Simulation summary

Crystal, Symmetry, Case, Functional, Remark, Result, experiment
tetragonal ordered Hf0.2Zr0.8Zn, P4/mmm, -, r²SCAN, -, mean atomic volume 18.2 Å3/atom, -
rhombohedral Nb2Zn3Ga, R-3m, "Hf-for-Nb substitution (Hf_{Nb}), 1 in 8", r²SCAN, -, mean density of states in a window of roughly ±0.4 eV centred on E_F 0.431 states/eV per atom, -
cubic CsVCl6 (110), F-43m, 10.6 Å film, LDA, doubtful: it includes the strain energy of another functional's geometry, surface energy per unit area 0.09 J/m^2, -
monoclinic Ti3Ta3Ge4, C2, -, LDA, -, mean density of states in a window of roughly ±0.4 eV centred on E_F 0.409 states/eV per atom, -
tetragonal Co3Pt, I4/mmm, -, HSE06, doubtful: it includes the strain energy of another functional's geometry, formation energy from the elements -0.25 eV/atom, -
tetragonal CaMgLa2 (110), P4/mmm, 8.5 Å film, r²SCAN, -, surface energy per unit area 0.71 J/m^2, -
trigonal NbWMoS6, P3m1, "neutral S antisite on the W site (S_{W}), 36-atom cell", r2SCAN+D3(BJ), -, average outward breathing displacement of the defect's nearest neighbours 0.060 Å; maximum change in position of a host atom 0.157 Å, -
monoclinic Nb5V, C2/m, "Mo-for-Nb substitution (Mo_{Nb}) (site 3 of 3), 1 in 20", PBEsol, -, mean density of states in a window of roughly ±0.4 eV centred on E_F 1.388 states/eV per atom, -
Y8AuGe5, I-4, "neutral Y vacancy (next to 1 Au and 2 Ge), 28-atom cell", r²SCAN, -, mean density of states in a window of roughly ±0.4 eV centred on E_F 0.459 states/eV per atom, -
TaWRu6, P4/mmm, "neutral Ta-on-W antisite, 32-atom cell, from the pure elements", r²SCAN, -, defect formation energy -0.71 eV, -
Ir2CuZn, P4mm, "(110) surface, 3.8 Å film", BEEF-vdW, -, work function 5.07 eV, -
orthorhombic HfTiNi, Pnma, -, PBEsol, -, mean density of states in a window of roughly ±0.4 eV centred on E_F 0.986 states/eV per atom, -
tetragonal Ag4AuSnBi2, P-4m2, -, r²SCAN, -, mean density of states in a window of roughly ±0.4 eV centred on E_F 0.344 states/eV per atom, -
trigonal Nb2Se3, P3m1, -, LDA, -, calculated bandgap energy 0.00 eV, "Nb2Se3 (P21/m): band gap = 0 eV (a metal, no gap)"
BeCdSe2, I-42d, -, HSE06, -, mean atomic volume 22.1 Å3/atom, -
monoclinic CaNi2In2 (010), C2/m, 8.0 Å film, HSE06, -, calculated bandgap energy 0.00 eV, -